First-principles data

crystal & symmetry & system & theory & volume per atom [Å^3/atom] & measured \\
\hline
Ti2Se3Te & P3m1 & -1% biaxial strain in the (0001) plane & PBE+D3(BJ) & 22.1 & - \\
B2 PdBe & Pm-3m & - & DFT-r2SCAN & 11.2 & volume 11.13 Å³/atom (diffraction) \\
CaTiO3 & Amm2 & - & DFT-PBE & 12.0 & CaTiO3 (Pnma): volume 11.18 Å³/atom (diffraction) \\
tetragonal LaCr$_9$Si$_4$ & I4/mcm & - & DFT-PBE & 13.7 & - \\